Calculated properties

formula; symmetry; case; theory; remark; result; experiment
MgZnO2; P3m1; superlattice period 4 + 4; r²SCAN; -; atomic volume 11.8 Å³ per atom; -
CsRb3TlBr5; P1; -; GGA-PBEsol; -; average bond length from Rb to its 6 closest atoms 3.429 Å; -
Sc2HfSe4; Cmmm; -; GGA-PBEsol; -; atomic volume 21.5 Å³ per atom; -
In2Al3P4As; R3m; -; HSE; -; calculated VBM–CBM gap 1.33 eV; -
Rh3AsP; I2_12_12_1; (100) biaxial strain, ε = +0.8%; r²SCAN; -; "a-axis lattice constant 4.773 Å; cell length b 4.860 Å; c 12.70 Å; ρ_calc 9.346 g cm⁻³; mean distance to the closest neighbouring atom 2.362 Å; minimum first-shell distance around P 2.317 Å"; -
alpha-SnO; P4/nmm; uniaxial [110] strain of -3%, laterally clamped; LDA; -; average DOS within approximately ±0.2 eV of the Fermi level 0.062 states/eV per atom; -
YAlF6; Fm-3m; -; GGA-PBEsol; -; bulk modulus B 98 GPa; -
L12 Co3Al; -; -; PBEsol+SOC; -; total magnetic moment per atom 0.96 μ_B/atom; -
Rh3Zn2Sb; P-3m1; -; r²SCAN; -; atomic volume 14.5 Å³ per atom; -
InY4Ga3; P4/mmm; -; GGA-PBEsol; -; bulk modulus B 69 GPa; -
Ca4PbTeSe4; I4/m; -; HSE; -; calculated VBM–CBM gap 2.20 eV; -
LiGaS2; P-4m2; -; PBE0; -; calculated minimum direct band gap 4.135 eV; LiGaS2 (Pna21): optical gap = 4.02 eV (at 80 K, from a Tauc plot of absorption, on a single crystal)
AgLaO2; R-3m; -; WC; -; atomic volume 19.2 Å³ per atom; -
Ca3La2; R-3m; external pressure of 6 GPa; GGA-PBEsol; without LO-TO splitting; top zone-centre optical mode 196 1/cm; -
SnCl2; C2/m; -; r2SCAN+rVV10; -; lowest zone-centre optic mode frequency (negative when imaginary) -33.88 1/cm; -
MgAu2SiSe4; Pmn2_1; -; HSE; -; lowest zone-centre optic mode frequency (negative when imaginary) 23.27 1/cm; -
La4P3Sb; Cmmm; at the lattice parameters of Y4P3Sb; GGA-PBEsol; -; "mean distance to the closest neighbouring atom 2.826 Å; average distance from the La site to its 6 nearest neighbors 2.868 Å"; -
Ti3VO6; R3; -; r²SCAN; -; "average DOS within approximately ±0.4 eV of the Fermi level 0.379 states/eV per atom; spin polarization near E_F -56.02 %; largest normal-mode wavenumber at the simulation cell's Brillouin-zone center 552.4 1/cm; max. atomic spin moment m_s 1.925 μ_B; E_mix (ref. V2O3 and Ti2O3, both R-3c) -42.44 meV atom⁻¹"; -
SrInGaSe4; I222; -; MACE-MPA-0 (machine-learned potential); -; atomic volume 29.2 Å³ per atom; -
rhombohedral LaFeO3; R-3c; -2% uniaxial strain along [0001]; r²SCAN; doubtful: the average over energy may be far from the value at the Fermi level itself, and can even change the other way; average DOS within approximately ±0.2 eV of the Fermi level 0.205 states/eV per atom; -
Rb3KI4; Cmmm; (001) biaxial strain, ε = -2%; r²SCAN; without LO-TO splitting; top zone-centre optical mode 111 1/cm; -
B2AsSb; P-4m2; under +4.5% shear between [100] and [001]; GGA-PBEsol; -; calculated VBM–CBM gap 0.55 eV; -
Zr3Ti3Ge2As; P-62m; (0001) biaxial strain, ε = +1%; HSE; -; atomic volume 17.9 Å³ per atom; -
Li5Pt; P-62m; -; HISS+SOC; -; calculated VBM–CBM gap 0.00 eV; -